Computed values

ZrS₂ (P6₃mc) | r²SCAN+D4 | crystallographic density D_x: 3.66 g/cm^3 | energy relative to competing phases: -54 meV atom⁻¹; vs experimental value: ZrS2 (hexagonal, P-3m1): density 3.82 g/cm³ (theoretical density)
Na₃AlTe₃ (C2/c) | r²SCAN+rVV10 | volume per atom: 32.2 Å³/atom; vs experimental value: Na3AlTe3 (P21/c): volume 31.50 Å³/atom (diffraction)
K₃Nb₃O₆(BO₃)₂ (P31m) | r²SCAN+rVV10 | total magnetic moment per atom: 0.00 μB per atom
K₃Ag₃Bi₂ (R3̄m) | HSE06 | calculated E_g^dir: 1.49 eV
layered perovskite K₂MgF₄ | r2SCAN | self-trapping energy for holes: 1.53 eV | energy of the self-trapped hole level above the valence band maximum: 4.22 eV | hole polaron hopping barrier: 0.23 eV
Zn-doped GaSb (10^19 cm⁻³) grown at 450 °C with an anion share of 0.5 | HSE (33% exact exchange) defect energies in mass action (remark: an upper limit) | base-10 logarithm of the compensating charge per cubic centimeter: 12
scheelite-type CaCrO₄ | r2SCAN | volume per atom: 12.3 Å³/atom; vs experimental value: CaCrO4 (I41/amd): volume 13.89 Å³/atom (diffraction)
SrBi₂O₆ (P3̄1m) | r2SCAN | formation enthalpy: -1.49 eV atom⁻¹
MoO₃-II (P2₁/m) | r²SCAN+rVV10 | formation enthalpy: -2.07 eV atom⁻¹; vs experimental value: MoO3 (Pnma): formation enthalpy -180 kcal/mol
beryllium-doped GaP containing 45 mol% GaAs, with a dopant concentration of 10^19.15 cm⁻³, grown at 900 °C and anion share 0.5 | r²SCAN | decimal logarithm of the hole number density per cubic centimetre: 19.15 | base-10 logarithm of the compensating charge per cubic centimeter: 12.71 | μ − μ_sat: -0.637 eV
H in W containing 25 ppm of vacancies at 500 °C and −1 GPa | PBE with harmonic solubility and trapping (remark: positive pressure is hydrostatic tension) | log₁₀ of the apparent Sieverts' constant K_S in mol/(m³·√Pa): -2.57
RaBe₃O₄ (P1) | r²SCAN+rVV10 | total magnetic moment per atom: 0.00 μB per atom
MoN₂ (P6̄m2) | r²SCAN+rVV10 | crystallographic density D_x: 7.30 g/cm^3 | cohesive energy of the solid: 5.68 eV atom⁻¹
TcO3F (P21) | HSE06 | calculated electronic band gap: 3.42 eV
Ni₄GaGe₃ (R3) | r2SCAN | formation enthalpy: -0.18 eV atom⁻¹
NaCl-type CeS | PBE | formation enthalpy: -2.06 eV atom⁻¹; vs experimental value: formation enthalpy -456.47 kJ/mol, or -2.3655 eV/atom (298 K)
pyrochlore Lu2Ge2O7 (Fd-3m) | r2SCAN | formation enthalpy: -2.84 eV atom⁻¹
B11 TiAu (P4/nmm), (111) facet | r2SCAN | surface energy σ: 1.73 J/m^2
delafossite CuRhO2 (R-3m) | r2SCAN | K_0: 184 GPa
HgCl₂ (C2/m) | r²SCAN+D4 | crystallographic density D_x: 5.28 g/cm^3; vs experimental value: HgCl2 (Pnma): density 5.44 g/cm³
Ge: germanium with 4 O and 1 Sn added, and 1 Ge removed, structure b9ce88 | PBEsol | energy relative to the starting structure: -1.17 eV
ScRu₂Sb (Fm3̄m), (111) facet | r²SCAN+rVV10 | surface energy σ: 2.60 J/m^2
Ti₂CuCd (P4/mmm) | r2SCAN (remark: the magnetic order is undecided) | maximum local moment m_max: 0.77 μB | volume magnetization μ_0M: 0.00 T | spin polarization ratio at the Fermi energy (absolute value): 0.0 % | energy of the lowest non-ferromagnetic order relative to the ferromagnetic state: -3 meV per magnetic atom
delafossite LaCuO2 (R-3m) | r2SCAN | formation enthalpy: -2.50 eV atom⁻¹
NaCuH₂ (I4̄2d) | HSE06 | calculated E_g^dir: 3.90 eV
Ga₂Hf₅N₆ (R3̄m) | r2SCAN | formation enthalpy: -1.50 eV atom⁻¹
Ba3Mo4Ir2P6 (I4/mmm) | PBE | volume per atom: 20.8 Å³/atom
Sr₃Br₅Cl (P4/nmm) | HSE06 | calculated electronic band gap: 5.37 eV
CdBr₂ (P3̄m1), (0001) facet | band alignment in G0W0 (on r²SCAN's bands) | G₀W₀ ionisation potential (IP): 8.88 eV | G0W0 electron affinity of the most stable surface: 4.01 eV
PuPdSi₃ (I4mm) | r2SCAN | formation enthalpy: -0.58 eV atom⁻¹
NaLuO₂ (C2) | r2SCAN | ε_static (point-charge screening): 15.5
Cu₆ZnAl (Fm3̄m) | r2SCAN | total magnetic moment per atom: 0.00 μB per atom